We ran r2SCAN+rVV10 on antifluorite Rh2P and found that its mass density is 9.49 g/cm³, its decomposition energy (negative if stable) is -207 meV atom⁻¹, its cohesive energy per atom is 5.90 eV/atom and its total DOS at the Fermi energy is 0.30 per eV per atom. As measured, Rh2P (Fm-3m) has a density of 9.13 g/cm³ (cubic).

We ran r²SCAN on La2CuGaSi in C2/m and found that its V/N is 23 Å³ per atom.

When the Pa3U (110) surface in Pm-3m is calculated with GGA-PBE, the workfunction is 3.3 eV.

We ran LDA on In impurity in Rh at 300 °C and found that its solute-vacancy binding energy Eb is 0.252 eV, its barrier height of the exchange jump is 0.837 eV, its solute-induced relaxation volume is 4.91 Å³ and its log₁₀ D_solute (cm²/s) is -33.31.

We ran r²SCAN on ScNiGa2 in Cmcm and found that its mass density is 6.60 g/cm³, its decomposition energy (negative if stable) is -44 meV atom⁻¹, its cohesive energy per atom is 4.28 eV/atom and its total DOS at the Fermi energy is 0.37 per eV per atom.

When the Pd4P (110) surface in Cmmm is calculated with r²SCAN, the surface formation energy is 1.4 J/m^2.

When NaTaMoO6 in Ima2 is calculated with r2SCAN+U, the mass density is 4.68 g/cm³ and the decomposition energy (negative if stable) is 47 meV atom⁻¹.

When La3Ni2B2N3 in I4/mmm is calculated with r²SCAN, the mass density is 7.06 g/cm³, the decomposition energy (negative if stable) is 14 meV atom⁻¹, the cohesive energy per atom is 5.93 eV/atom and the total DOS at the Fermi energy is 0.35 per eV per atom. Experiment gives it a density of 6.942 g/cm³ (tetragonal, calculated from X-ray cell).

When a neutral S vacancy in PdTa2S6 in C2/m is calculated with r2SCAN+rVV10, the change in total cell magnetization due to one vacancy is 0.00 Bohr magnetons.

We ran r²SCAN on interstitial O (O(i)) in Cr3Si-type Nb3Si and found that its interstitial oxygen binding energy is 2.48 eV, its change in cell volume induced by one extra oxygen atom is 12.4 Å³ and its change in total magnetic moment of the cell on adding one O atom is 0.00 Bohr magnetons.

When the YReB2 (011) surface in Pnma is calculated with r2SCAN+rVV10, the surface formation energy is 2.6 J/m^2.

We ran GGA-PBE on the (211) surface of LuGa3 in Pm-3m and found that its workfunction is 3.9 eV.

We ran an optimally tuned hybrid with spin-orbit coupling on Zn2P2S6 in C2/m and found that its theoretical Eg is 3.7 eV. Experimentally, it has an optical gap of 3.4 eV.

We ran r²SCAN on K3AlF6 in Fm-3m and found that its magnetization M is 0.0 Bohr magnetons per atom.

We ran r²SCAN on half-Heusler MnNiSb in F-43m and found that its V/N is 17 Å³ per atom. In experiments on it, the volume is 17.16 Å³/atom (diffraction).

We ran r2SCAN+rVV10 on NbO2(NO3) in P21/m and found that its mass density is 3.37 g/cm³ and its cohesive energy per atom is 5.25 eV/atom.